Computed values

Task: estimate the vdW-DF-cx result for TiTaTe [P4/nmm].
Answer: electronic density of states near the Fermi level (within about 0.4 eV) 0.706 states/eV per atom

Q: What does LDA give for AgTlGeF6 [P312, no. 149] (remark: doubtful: it includes the strain energy of another functional's geometry)?
A: The ΔHf is -2.10 eV per atom.

Q: What does PET-OMat-S (machine-learned potential) give for the barium strontium iron oxide BaSr2Fe2O6 [I4/mmm, no. 139] (remark: not the ground state)?
A: The B0 is 101 GPa.

Task: estimate the HSE06 result for the (110) surface of Ag5Ga4 [I4/mmm] (14.0 Å film) (remark: doubtful: it includes the strain energy of another functional's geometry).
Answer: surface energy σ 0.47 J m-2

Q: What does LDA give for SnGe3 [R-3]?
A: The electronic density of states near the Fermi level (within about 0.2 eV) is 0.224 states/eV per atom.

Task: estimate the HSE06 result for In3Al2N5 [R-3m].
Answer: computed largest energy gap near the Fermi level 2.576 eV and computed HOMO-LUMO gap 2.576 eV
As measured, Al0.40In0.60N (alloy, P63mc) has an optical gap of 2.3 eV (film, 298 K, apparent gap, high residual carrier concentration, optical transmittance).

Task: estimate the r2SCAN result for Si_{As} (site 1 of 2) in In3As2Sb [P63mc, no. 186] (1-in-12 replacement).
Answer: unit cell dimension a 4.394 angstrom, c-axis length 21.95 angstrom, average distance from the impurity site to the 4 nearest atoms 2.587 angstrom and relative change in volume per atom -0.389 %

Q: What does r2SCAN give for Fe [Fm-3m] (remark: doubtful)?
A: The volume per atom is 9.9 Å3/atom.
Experiment gives it a volume of 11.58 Å³/atom (diffraction).

Q: What does HISS+SOC give for Rb2CdSbH(010) surface [P21/m, no. 11] (4.7 Å thick layer)?
A: The electron affinity is 1.20 eV.

Task: estimate the r2SCAN result for intermetallic VW5Mo6(001) surface [Immm, no. 71] (13.3 Å thick layer).
Answer: work function φ 4.68 eV

Task: estimate the HSE06 result for a neutral Se vacancy in Li2MnSnSe4 [I-4] (32-atom cell, from the pure elements) (remark: doubtful: it includes the strain energy of another functional's geometry).
Answer: energy of formation 2.07 eV

Task: estimate the PBEsol result for K2CdSiTe4(100) surface [I-42m, no. 121] (4.2 Å thick layer).
Answer: surface energy σ 0.22 J m-2

Q: What does r2SCAN give for IrRhNi2Al4 [R-3m]?
A: The electronic density of states near the Fermi level (within about 0.2 eV) is 0.549 states/eV per atom.

Task: estimate the r2SCAN result for Ca_{Ba} in barium gold tin antimonide Ba2Au4Sn3Sb [C222, no. 21] (1-in-6 replacement) (remark: doubtful: it includes the strain energy of another functional's geometry).
Answer: substitutional energy 0.83 eV

Task: estimate the rVV10 result for MoTe2 (molybdenum ditelluride) [P-6m2, no. 187].
Answer: mh* (harmonic average over directions) 1.757 m_e

Q: What does MACE-MPA-0 (machine-learned potential) give for Fe4As3PSe4 [P1]?
A: The B0 is 130 GPa.

Q: What does r2SCAN give for intermetallic SrAu2ZnGa(100) surface [I-4m2, no. 119] (12.9 Å thick layer)?
A: The electronic density of states near the Fermi level (within about 0.2 eV) is 0.432 states/eV per atom.

Q: What does BLYP give for a neutral H interstitial in Zr6AuBi2 [P31m] (27-atom cell, from the pure elements) (remark: doubtful: it includes the strain energy of another functional's geometry)?
A: The energy of formation is -0.57 eV.

Task: estimate the MACE-MPA-0 (machine-learned potential) result for the (110) facet of tin cobalt germanide SnCoGe [F-43m, no. 216] (14.5 Å thick layer).
Answer: surface energy σ 0.95 J m-2

Q: What does PBEsol give for intermetallic Co2Ni7(11-20) surface [P-31m, no. 162] (4.2 Å thick layer)?
A: The work function φ is 4.90 eV.

Q: What does PET-OMAD-S (machine-learned potential) give for brookite titanium dioxide(010) surface [Pbca, no. 61] (9.2 Å thick layer)?
A: The surface energy σ is 0.99 J m-2.
In the lab, TiO2 (brookite, Pbca) shows a mean surface energy of 1 J/m² (calorimetry).

Task: estimate the HISS+SOC result for the (001) surface of KAl2NbO6 [C2/c] (8.5 Å film).
Answer: electron affinity 2.67 eV

Q: What does OFR2 give for intermetallic HfPd2Cu [Pmmn, no. 59] (remark: doubtful: it includes the strain energy of another functional's geometry)?
A: The ΔHf is -0.63 eV per atom.

Q: What does r2SCAN give for the gold copper indium sulfide AuCu2InS4 [I-42m, no. 121] (remark: doubtful: the average over energy may be far from the value at the Fermi level itself, and can even change the other way)?
A: The electronic density of states near the Fermi level (within about 0.4 eV) is 0.576 states/eV per atom.

Task: estimate the r²SCAN+SOC result for neutral Va_{Au} (4-fold site) in intermetallic La2RhAu3Zn4 [P-4m2, no. 115] (30-atom host supercell, chemical potentials taken from the elemental phases).
Answer: energy of formation 1.45 eV

Task: estimate the rVV10 result for Al_{Ta} (site 1 of 2) in 6R-tantalum diselenide (1-in-8 replacement) (remark: doubtful: the cells may differ in a second way, such as a distortion that only some of them made, so their differences needn't come from the stated change).
Answer: electronic density of states near the Fermi level (within about 0.4 eV) 0.496 states/eV per atom

Task: estimate the HSE06 result for intermetallic RhPt3In [Cmcm, no. 63].
Answer: electronic density of states near the Fermi level (within about 0.2 eV) 0.631 states/eV per atom

Task: estimate the HSE12 result for Sn substituting for Mg in MgTi3C [Pm-3m] (1 in 8).
Answer: electronic density of states near the Fermi level (within about 0.4 eV) 0.380 states/eV per atom

Q: What does HSE06 give for Ni7Ge2Si(100) surface [I4/mmm, no. 139] (5.4 Å thick layer)?
A: The computed bandgap energy is 0.00 eV.

Task: estimate the r2SCAN result for the (100) surface of Hf2TiGa2 [P4/mbm] (10.4 Å film).
Answer: electronic density of states near the Fermi level (within about 0.2 eV) 0.587 states/eV per atom, electron spin polarization in an energy window around EF 17.34 % and maximum spin magnetic moment on a single atom 1.269 Bohr magnetons

Q: What does HISS give for the (100) surface of BaMgGa3 [I-4m2] (9.0 Å film)?
A: The work function φ is 3.46 eV.

Q: What does r2SCAN give for neutral Va_{O} (site 4 of 10) in Li6CuB4O10 [P1, no. 1] (42-atom host supercell, chemical potentials taken from the elemental phases) (remark: doubtful: it includes the strain energy of another functional's geometry)?
A: The energy of formation is 5.37 eV.